[CHGNet 0.3.0 (machine-learned potential)] ordered Hg0.25Zn0.75S (No. 115), -2.4% biaxial strain in the (001) plane (remark: without LO-TO splitting): top zone-centre optical mode = 288 1/cm
[PBEsol] NbMo (No. 221) (remark: without LO-TO splitting): top zone-centre optical mode = 258 1/cm
[PET-OMat-S (machine-learned potential)] KLiSnN2 (No. 115) (remark: without LO-TO splitting): top zone-centre optical mode = 524 1/cm
[PBEsol] BaGa2H2 (No. 164), -1.5% uniaxial strain along [0001] (remark: without LO-TO splitting): top zone-centre optical mode = 1391 1/cm
[MACE-MPA-0+D3(BJ) (machine-learned potential)] CaSrSn2O6 (Fm-3m) (remark: without LO-TO splitting): top zone-centre optical mode = 827 1/cm
[PET-OMAD-S (machine-learned potential)] SiGe (P3m1), -1% uniaxial strain along [1-100] (remark: without LO-TO splitting): top zone-centre optical mode = 461 1/cm [measured: Si0.5Ge0.5 (diamond-type random alloy, Fd-3m): highest zone-centre phonon = 490 cm⁻¹ (film, 300 K, Raman scattering)]
[r2SCAN] Sr2PdO3 (No. 71), +1.5% biaxial strain in the (100) plane, other dimensions held (remark: without LO-TO splitting): top zone-centre optical mode = 565 1/cm
[PBE] KO3Br (No. 160), -3% biaxial strain in the (0001) plane (remark: without LO-TO splitting): top zone-centre optical mode = 763 1/cm
[PET-OMat-S (machine-learned potential)] Lu2CuGa8 (P4/mmm) (remark: without LO-TO splitting): top zone-centre optical mode = 209 1/cm
[PET-OMAD-S (machine-learned potential)] In3CuS3Te2 (No. 189) (remark: without LO-TO splitting): top zone-centre optical mode = 369 1/cm
[GFN1-xTB (tight binding)] NbSnSi4Ge6 (No. 21) (remark: without LO-TO splitting): top zone-centre optical mode = 351 1/cm
[CHGNet 0.3.0 (machine-learned potential)] CsYMoWO8 (No. 156) (remark: without LO-TO splitting): top zone-centre optical mode = 929 1/cm
[MACE-MPA-0 (machine-learned potential)] PtLiSi (No. 216), +3% biaxial strain in the (001) plane (remark: without LO-TO splitting): top zone-centre optical mode = 450 1/cm
[LDA] WS2 (No. 194) (remark: without LO-TO splitting): top zone-centre optical mode = 444 1/cm [measured: highest zone-centre phonon = 438.3 cm⁻¹ (powder, 300 K, infrared reflectance)]
[r2SCAN] HfTe2, atomically thin sheet (remark: without LO-TO splitting): top zone-centre optical mode = 184 1/cm
[PET-MAD-S 1.6+D3(BJ) (machine-learned potential)] Ba2HfPbO6 (P4/mmm), +3% biaxial strain in the (001) plane (remark: without LO-TO splitting): top zone-centre optical mode = 748 1/cm